Computed values

Within DFT-PBE, trigonal TaRh2B2 (space group P31) is found to have a formation energy of -0.6 eV/atom.

tetragonal Na2Co2S2Cl (space group I4/mmm) was studied in r2SCAN+rVV10, where its density equals 3.49 g/cm³, its cohesive energy equals 3.83 eV/atom and its states at Fermi level equals 0.233 per eV per atom.

Within DFT-PBE, monoclinic NaCr3Se5 (space group Cm) is found to have a volume of 21 Å³/atom.

Within r2SCAN+rVV10, tetragonal HgInGaTe4 (space group I-4) is found to have a density of 6.39 g/cm³, an energy above competing phases of -4 meV/atom and a cohesive energy of 2.71 eV/atom.

tetragonal Li5MnN4 (space group P-42m) was studied in hybrid DFT (HSE06), where its computed band gap equals 1.1 eV.

BaWO4 (space group P21) was studied in PBE0, where its volume equals 15 Å³/atom.

quaternary Heusler FeCoRuSi was studied in DFT (r2SCAN), where its largest atomic moment equals 3.13 μB, its magnetisation equals 1.22 T, its size of the spin polarisation at Fermi level equals 91 % and its lead of parallel spins over the best other order equals 99 meV per magnetic atom. In experiments on it, the saturation moment per atom is 1.2 μB (5 K, isothermal magnetisation).

Within DFT-PBE, DyPd2Sb (space group P63/mmc) is found to have a density of 10.06 g/cm³ and a states at Fermi level of 0.66 per eV per atom.

Within DFT (r2SCAN), hexagonal KVCl3 (space group P63/mmc) is found to have a formation energy of -2.0 eV/atom. When KVCl3 (phase not stated) is measured, the formation enthalpy is -235.1 kcal/mol, or -2.039 eV/atom.

monoclinic CoMnSe2 (space group Pc) was studied in hybrid DFT (HSE06), where its computed band gap equals 2.1 eV.

Within an optimally tuned hybrid (PBE-based), orthorhombic LaOSe (space group Cmce) is found to have a tuned share of exact exchange at short range of 30.3 % and a spread of the Wannier function that it's tuned on of 2.63 Å².

Within DFT (r2SCAN), RaBa3Ta2O9 (space group P3) is found to have a density of 7.53 g/cm³ and a cohesive energy of 6.46 eV/atom.